Calculated properties

HgZnCrCl4 (space group I-4) by r2SCAN+U → volume 25 Å³/atom
La4SbO4I (space group Cmmm) by PBE → volume 23 Å³/atom
CoZn (space group P4/mmm) by r2SCAN → volume 12 Å³/atom
Na3CuSeCl2 (space group P4/nmm) by r2SCAN+rVV10 → volume 20 Å³/atom
CaFeF6 (space group P-1) by r2SCAN+U → volume 14 Å³/atom
SrNiO3 (space group P6_322), NSP calculation by r2SCAN → volume 14 Å³/atom
NaMnVO4 (space group Cmcm) by r2SCAN → volume 12 Å³/atom; vs measured: NaMnVO4 (Pnma): volume 12.49 Å³/atom (293 K, diffraction)
LiCuCoF6 (space group Pc) by r2SCAN+U → volume 14 Å³/atom
GdOCl (space group R-3m) by r2SCAN+rVV10 → volume 20 Å³/atom
Cs2AgEuCl6 (space group Fm-3m) by r2SCAN → volume 31 Å³/atom
ZnTe2O5 (space group Pbcn) by r2SCAN → volume 15 Å³/atom
CrTi2O6 (space group C2/c) by PBE → volume 11 Å³/atom
FeF4 (space group I4/mmm) by r2SCAN+U → volume 12 Å³/atom
L21 MnCo2As by r2SCAN → volume 12 Å³/atom
K2Si3S7 (space group P1) by r2SCAN → volume 26 Å³/atom
Mn2CrO6 (space group P4_2/mnm) by r2SCAN → volume 9 Å³/atom
cubic Laves phase YCo2, NSP calculation by r2SCAN → volume 15 Å³/atom; vs measured: YCo2 (Fd-3m): volume 15.65 Å³/atom (diffraction)
Li3P2O2N3 (space group P2_1) by r2SCAN → volume 9 Å³/atom
Ag5VS4Br2 (space group Amm2) by r2SCAN → volume 23 Å³/atom
FeVF6 (space group R-3) by HSE06 → volume 13 Å³/atom
BeAl2SiN4 (space group Pc) by r2SCAN → volume 9 Å³/atom
Ga2Se2S (space group Imm2) by r2SCAN+D4 → volume 24 Å³/atom
Li5In2Al3S10 (space group C2) by r2SCAN → volume 21 Å³/atom
Mn3Fe2SiO8 (space group Imm2) by r2SCAN+U → volume 11 Å³/atom
Ba2SrZrO5 (space group Imm2) by HSE06 → volume 18 Å³/atom
BaLaON (space group P2_1/c) by PBE → volume 23 Å³/atom
MgAl2H8 (space group Immm) by r2SCAN → volume 9 Å³/atom
Ti6CuGe2 (space group P-62m) by r2SCAN → volume 16 Å³/atom
FeTi3N3 (space group P4/mmm) by r2SCAN → volume 10 Å³/atom
CsMnFeS3 (space group C222_1) by r2SCAN+rVV10 → volume 24 Å³/atom
ZnMnN2 (space group I-42d) by r2SCAN → volume 11 Å³/atom
Cs2NiBr6 (space group P6_3mc), NSP calculation by r2SCAN+rVV10 → volume 31 Å³/atom